Crystal	Symmetry	Case	Theory	Remark	Result	experiment
LuMgNi₂P₂	P3̄m1	-	HSE12s	-	calculated band gap E_g 0.0 eV	-
CSi₃Sn₄	Amm2	-	TPSS	-	D(E) averaged from about 0.2 eV below to about 0.2 eV above E_F 0.101 states/eV per atom	-
AlBNP	C2/m	at 10 GPa	HSE06	-	conduction-band effective mass 0.49 m₀	-
LaNiO₂	P4/mmm	+1.6% uniaxial strain parallel to [001]	r2SCAN	-	D(E) averaged from about 0.2 eV below to about 0.2 eV above E_F 0.125 states/eV per atom; DOS spin polarization near E_F 63.66 %; largest atomic spin magnetic moment 0.928 μB; strain energy 2.348 meV atom⁻¹; σ (uniaxial, tension positive) 3.415 GPa	-
SrTaSb2	R-3m	-	MACE-MPA-0 (machine-learned potential)	-	lowest zone-center optical phonon frequency (negative if imaginary) 83.25 cm^-1	-
GaInLa₄Rh₄	C2/m	-	r2SCAN	-	enthalpy of formation -0.8 eV per atom	-
Ta2Ni12AlGa	I4/mmm	-	r2SCAN	doubtful: it includes the strain energy of another functional's geometry	enthalpy of formation -0.4 eV per atom	-
C₂V₃	Cmcm	-	r2SCAN	-	atomic volume 10 A^3/atom	-
Mn₂Ti₇	C2/m	-	PBEsol	-	enthalpy of formation -0.2 eV per atom	-
Br₃HSi	P6₃	under 8 GPa	HSE06+BSE	-	lowest direct exciton binding energy 0.511 eV; 589 nm refractive index with excitonic contributions included 2.189	-
F₆K₂Mo	P3̄m1	-	PBEsol	-	magnetic moment per atom 0.2 Bohr magnetons per atom	-
Au2CuSn	Fm-3m	at 2 GPa	r2SCAN	-	unit cell dimension a 6.533 Å; D_calc 13.73 g/cm³; average nearest-neighbor distance 2.829 Å; shortest Cu–neighbor distance in the first coordination shell 2.829 Å; maximum first-shell Cu–neighbour separation r_max 2.829 Å; volumetric strain -1.772 %	-
Y3Cu3AlIn2	Ama2	-	r2SCAN	-	calculated band gap E_g 0.0 eV	-
Al₅InP₃Sb₃	P3m1	-	r2SCAN-L	-	atomic volume 25 A^3/atom	-
ordered ZnSe₀.₅Te₀.₅	Pmmn	-	PBEsol	-	enthalpy of formation -0.3 eV per atom	-
GeH₁₂SiSr₂	R3̄m	-1.2% isotropic strain within the (0001) plane	SOGGA	-	atomic volume 9 A^3/atom	-
antiperovskite Ca3SnO	Pm-3m	-	r2SCAN	-	unit cell dimension a 4.827 Å; D_calc 3.765 g/cm³; average nearest-neighbor distance 2.613 Å; shortest Sn–neighbor distance in the first coordination shell 3.413 Å; maximum first-shell Sn–neighbour separation r_max 3.413 Å	a = 4.83 Å (cubic antiperovskite)
Y5AsSe4	Immm	-	MACE-MPA-0 (machine-learned potential)	-	G_VRH 39.88 GPa; aggregate Young's modulus Y (VRH) 101.8 GPa; Poisson's ratio (Voigt–Reuss–Hill average) 0.277; v_L (polycrystal) 4.753 km s⁻¹; shear sound speed (polycrystalline) 2.639 km s⁻¹; elastic Debye temperature θ_D 302.4 K	-
CuPS₃	P4₂/mnm	-	r2SCAN	-	reciprocal of the direction-averaged inverse hole effective mass 1.306 m₀	-
Ir₅Ni₃	I4̄m2	-2.4% isotropic strain within the (001) plane	HSE06	-	atomic volume 13 A^3/atom	-
Al₂S₃	I4₁md	same cell size and shape as Al₂Se₃	mBJ+SOC	-	calculated smallest valence-to-conduction band gap at the same k-point 4.104 eV	unstrained Al2S3 (P61): band gap 4.1 eV
GaAl5SbAs5	Pmm2	-	rMS-RPBEl	-	enthalpy of formation -0.4 eV per atom	-
CoO₄V	Cmmm	+2% isotropic strain within the (100) plane	r2SCAN	-	D(E) averaged from about 0.2 eV below to about 0.2 eV above E_F 0.367 states/eV per atom; avg. in-plane stress (+ = tension) 11.56 GPa	-
Co₂Fe₅NiPt₂	P4mm	-	SevenNet-l3i5 (machine-learned potential)	-	enthalpy of formation -0.1 eV per atom	-
NaFeAs2O6	R3	-	HSE06	not the ground state	enthalpy of formation -1.4 eV per atom	-
AlB₂LuO₆	R3̄	+1.6% isotropic strain within the (0001) plane	r2SCAN+D4	-	calculated smallest valence-to-conduction band gap at the same k-point 6.427 eV	-
CoCu₅NiRu₃	P4mm	under 8 GPa	HSE06	-	D(E) averaged from about 0.2 eV below to about 0.2 eV above E_F 0.429 states/eV per atom; DOS spin polarization near E_F -16.26 %; largest atomic spin magnetic moment 2.111 μB	-
W5Mo	C2/m	-	r2SCAN	-	D(E) averaged from about 0.2 eV below to about 0.2 eV above E_F 0.432 states/eV per atom	-
Mg2Zn2S2TeSe	Pm	-	r2SCAN	-	atomic volume 24 A^3/atom	-
Ga4TeSe3	P63mc	+0.5% uniaxial strain along [1-100]	PET-OMAD-S+D3(BJ) (machine-learned potential)	-	strain energy 0.150 meV atom⁻¹; σ (uniaxial, tension positive) 0.390 GPa	-
C₂P₂Ti₃V	P3̄m1	-	PET-MAD-S 1.6 (machine-learned potential)	-	enthalpy of formation -1.1 eV per atom	-
AlAsGa₄N₆	R3	-	PBEsol	doubtful: the cell is unstable against strain in DFT	incompressibility 170 GPa	-